- Ti2N2ClBr (Pmm2), -0.75% biaxial strain in the (001) plane: PBE+D3(BJ) lattice parameter along the a axis 3.273 Å, b-axis lattice constant 3.899 Å, c-axis lattice parameter 8.054 Å, theoretical density 3.862 g/cc, nearest-neighbor distance averaged over all atoms 2.164 Å, shortest N–neighbor distance in the first coordination shell 1.989 Å
- InBN2 (P-4m2, No. 115), uniaxial strain ε = +1.5% along [110]: GGA-PBE lattice parameter along the a axis 2.959 Å, c-axis lattice parameter 4.683 Å, theoretical density 6.224 g/cc, nearest-neighbor distance averaged over all atoms 1.796 Å, shortest B–neighbor distance in the first coordination shell 1.684 Å, maximum first-shell B–neighbour separation r_max 1.684 Å
- Sr3Hf2SnO9 (P4/mmm, No. 123), under 7.5 GPa: r²SCAN lattice parameter along the a axis 4.045 Å, c-axis lattice parameter 12.09 Å, theoretical density 7.408 g/cc, nearest-neighbor distance averaged over all atoms 2.181 Å, shortest Sn–neighbor distance in the first coordination shell 1.996 Å, maximum first-shell Sn–neighbour separation r_max 2.023 Å
- Mg2VCr2O8 (Cmce, No. 64): PBE+U lattice parameter along the a axis 5.918 Å, b-axis lattice constant 11.80 Å, c-axis lattice parameter 8.351 Å
- In4S5Se (C2, No. 5), uniaxial strain ε = +0.5% along [100]: DFT-LDA lattice parameter along the a axis 11.46 Å, b-axis lattice constant 6.543 Å, c-axis lattice parameter 7.047 Å, theoretical density 5.279 g/cc, nearest-neighbor distance averaged over all atoms 2.542 Å, shortest In–neighbor distance in the first coordination shell 2.524 Å
- TmNi8P5 (Pmmn, No. 59): GGA-PBE lattice parameter along the a axis 3.574 Å, b-axis lattice constant 10.46 Å, c-axis lattice parameter 9.293 Å
- orthorhombic platinum monosilicide, -2.4% isotropic strain within the (001) plane: r²SCAN lattice parameter along the a axis 5.486 Å, b-axis lattice constant 3.527 Å, c-axis lattice parameter 6.087 Å, theoretical density 12.59 g/cc, nearest-neighbor distance averaged over all atoms 2.410 Å, shortest Pt–neighbor distance in the first coordination shell 2.410 Å [lab value: PtSi (Pnma): a = 5.577, b = 3.587, c = 5.916 Å (diffraction, on the paper's own axes); unstrained PtSi (orthorhombic, Pnma): density 12.4 g/cm³ (298 K)]
- Ir2Cu (I4/mcm, No. 140): GGA-PBEsol lattice parameter along the a axis 6.117 Å, c-axis lattice parameter 4.316 Å, theoretical density 18.43 g/cc, nearest-neighbor distance averaged over all atoms 2.394 Å, shortest Ir–neighbor distance in the first coordination shell 2.512 Å, maximum first-shell Ir–neighbour separation r_max 2.819 Å
- Mg3FeSi2O8 (Pmc21, No. 26), uniaxial strain ε = +1.5% along [010]: r²SCAN lattice parameter along the a axis 5.998 Å, b-axis lattice constant 4.821 Å, c-axis lattice parameter 10.18 Å, theoretical density 3.529 g/cc, nearest-neighbor distance averaged over all atoms 1.757 Å, shortest Mg–neighbor distance in the first coordination shell 2.052 Å
- FePtNi (P3m1, No. 156): GGA-PBE lattice parameter along the a axis 2.678 Å, c-axis lattice parameter 6.347 Å, theoretical density 13.04 g/cc, nearest-neighbor distance averaged over all atoms 2.548 Å
- rutile platinic oxide (P42/mnm, No. 136): r²SCAN lattice parameter along the a axis 4.546 Å, c-axis lattice parameter 3.193 Å, theoretical density 11.43 g/cc, nearest-neighbor distance averaged over all atoms 1.989 Å, shortest interatomic distance involving Pt 1.989 Å [lab value: a = 4.485, c = 3.13 Å (powder); PtO2 (phase not stated): density 10200 kg/m³ (298 K)]
- CoPdAgIn (F-43m, No. 216), under 4 GPa: GGA-PBEsol lattice parameter along the a axis 6.223 Å, theoretical density 10.69 g/cc, nearest-neighbor distance averaged over all atoms 2.695 Å
- ScNiO3 (P4mm, No. 99), under 4.5 GPa: GGA-PBEsol lattice parameter along the a axis 3.553 Å, c-axis lattice parameter 3.994 Å, theoretical density 4.996 g/cc, nearest-neighbor distance averaged over all atoms 1.891 Å, shortest O–neighbor distance in the first coordination shell 1.805 Å, maximum first-shell O–neighbour separation r_max 1.895 Å
- SbTaC2 (R3m, No. 160): PBE+D3(BJ) lattice parameter along the a axis 3.390 Å, c-axis lattice parameter 21.84 Å, theoretical density 7.485 g/cc, nearest-neighbor distance averaged over all atoms 2.095 Å
- Ge4SSe3 (Pm, No. 6), uniaxial strain ε = +1% along [100]: r2SCAN+rVV10 lattice parameter along the a axis 4.565 Å, b-axis lattice constant 3.742 Å, c-axis lattice parameter 10.86 Å, theoretical density 5.011 g/cc, nearest-neighbor distance averaged over all atoms 2.503 Å, shortest Ge–neighbor distance in the first coordination shell 2.416 Å
- HgZnC2O6 (R-3, No. 148): GGA-PBE lattice parameter along the a axis 4.903 Å, c-axis lattice parameter 16.25 Å, theoretical density 5.685 g/cc, nearest-neighbor distance averaged over all atoms 1.495 Å
- zinc blende cadmium monosulfide: GGA-PBEsol lattice parameter along the a axis 5.835 Å, theoretical density 4.832 g/cc, nearest-neighbor distance averaged over all atoms 2.526 Å, shortest S–neighbor distance in the first coordination shell 2.526 Å, maximum first-shell S–neighbour separation r_max 2.526 Å [lab value: a = 5.818 Å, density 4.82 g/cm³ (cubic)]
- lithium fluoride: DFT-LDA lattice parameter along the a axis 3.902 Å, theoretical density 2.899 g/cc, nearest-neighbor distance averaged over all atoms 1.951 Å, shortest interatomic distance involving Li 1.951 Å [lab value: a = 4.01 Å, density 2.64 g/cm³ (NaCl type)]
- TiPtS2Se2 (P2/m, No. 10): PBE+D3(BJ) lattice parameter along the a axis 5.538 Å, b-axis lattice constant 3.551 Å, c-axis lattice parameter 5.881 Å, theoretical density 6.677 g/cc, nearest-neighbor distance averaged over all atoms 2.454 Å, conventional unit cell angle β 90.98 degrees
- titanium orthosilicate (Cmmm, No. 65), -3% isotropic strain within the (001) plane: DFT-LDA lattice parameter along the a axis 6.008 Å, b-axis lattice constant 6.055 Å, c-axis lattice parameter 2.826 Å, theoretical density 4.521 g/cc, nearest-neighbor distance averaged over all atoms 1.786 Å, shortest Si–neighbor distance in the first coordination shell 1.736 Å
- NaSr2LaTi4O12 (P-42m, No. 111), -0.8% isotropic strain within the (001) plane: GGA-PBE lattice parameter along the a axis 5.476 Å, c-axis lattice parameter 7.935 Å, theoretical density 5.028 g/cc, nearest-neighbor distance averaged over all atoms 2.086 Å, shortest La–neighbor distance in the first coordination shell 2.516 Å, maximum first-shell La–neighbour separation r_max 2.949 Å
- WMoP2Br2 (P-6m2, No. 187), under 0.5 GPa: rev-vdW-DF2 lattice parameter along the a axis 3.218 Å, c-axis lattice parameter 12.37 Å, theoretical density 7.511 g/cc, nearest-neighbor distance averaged over all atoms 2.549 Å, shortest P–neighbor distance in the first coordination shell 2.456 Å, maximum first-shell P–neighbour separation r_max 2.456 Å
- Bi3Se4, freestanding sheet: GGA-PBE lattice parameter along the a axis 4.348 Å, nearest-neighbor distance averaged over all atoms 2.929 Å, thickness excluding van der Waals radii 10.10 Å
- MgZnSiO4 (Imma, No. 74), uniaxial strain ε = +2.4% along [010]: r²SCAN lattice parameter along the a axis 5.674 Å, b-axis lattice constant 5.913 Å, c-axis lattice parameter 8.021 Å, theoretical density 4.487 g/cc, nearest-neighbor distance averaged over all atoms 1.777 Å, shortest Mg–neighbor distance in the first coordination shell 2.063 Å
- La3NbO7 (Cmcm, No. 63): GGA-PBE lattice parameter along the a axis 11.19 Å, b-axis lattice constant 7.626 Å, c-axis lattice parameter 7.825 Å, theoretical density 6.183 g/cc, nearest-neighbor distance averaged over all atoms 2.168 Å [lab value: a = 11.167, b = 7.629, c = 7.753 Å (diffraction, on the paper's own axes)]
- zinc blende SnGe, uniaxial strain ε = -1% along [111]: GGA-PBE lattice parameter along the a axis 6.202 Å, theoretical density 5.327 g/cc, nearest-neighbor distance averaged over all atoms 2.679 Å, shortest Sn–neighbor distance in the first coordination shell 2.679 Å, maximum first-shell Sn–neighbour separation r_max 2.688 Å, strain averaged over the two transverse directions 0.211 %
- TaWSe4 (Pmmn, No. 59): PBE+D3(BJ) lattice parameter along the a axis 3.353 Å, b-axis lattice constant 12.66 Å, c-axis lattice parameter 5.810 Å, theoretical density 9.164 g/cc, nearest-neighbor distance averaged over all atoms 2.552 Å, shortest Se–neighbor distance in the first coordination shell 2.545 Å [lab value: W0.50Ta0.50Se2 (alloy, CdCl2 type, R-3m): density 8.999 g/cm³ (powder, X-ray density)]
- Co4HfZrSi4 (C2/m, No. 12): GGA-PBEsol lattice parameter along the a axis 10.24 Å, b-axis lattice constant 3.698 Å, c-axis lattice parameter 7.393 Å, theoretical density 7.858 g/cc, nearest-neighbor distance averaged over all atoms 2.343 Å, conventional unit cell angle β 111.2 degrees
- T-lanthanum copper oxide (I4/mmm, No. 139), uniaxial strain ε = -1% along [001]: r²SCAN lattice parameter along the a axis 3.794 Å, c-axis lattice parameter 13.04 Å, theoretical density 7.173 g/cc, nearest-neighbor distance averaged over all atoms 2.131 Å, shortest La–neighbor distance in the first coordination shell 2.306 Å, maximum first-shell La–neighbour separation r_max 2.306 Å [lab value: unstrained La2CuO4 (Cmce): density 7.03 g/cm³ (single crystal, annealed in N2); unstrained La2CuO4 (tetragonal, I4/mmm): a = 3.81, c = 13.18 Å]
- InGa2B2P5 (I-4m2, No. 119), -1% isotropic strain within the (001) plane: GGA-PBEsol lattice parameter along the a axis 3.542 Å, c-axis lattice parameter 27.04 Å, theoretical density 4.218 g/cc, nearest-neighbor distance averaged over all atoms 2.169 Å, shortest P–neighbor distance in the first coordination shell 2.055 Å, maximum first-shell P–neighbour separation r_max 2.305 Å
- Pt4GeSi3 (Pm, No. 6), -0.5% isotropic strain within the (001) plane: GGA-PBE lattice parameter along the a axis 5.681 Å, b-axis lattice constant 3.633 Å, c-axis lattice parameter 6.078 Å, theoretical density 12.41 g/cc, nearest-neighbor distance averaged over all atoms 2.445 Å, shortest Pt–neighbor distance in the first coordination shell 2.417 Å
- Ag2SiTeO6 (R3), +2.4% biaxial strain in the (0001) plane: DFT-LDA lattice parameter along the a axis 5.087 Å, c-axis lattice parameter 16.16 Å, theoretical density 6.429 g/cc, nearest-neighbor distance averaged over all atoms 1.929 Å, shortest Si–neighbor distance in the first coordination shell 1.803 Å, maximum first-shell Si–neighbour separation r_max 1.831 Å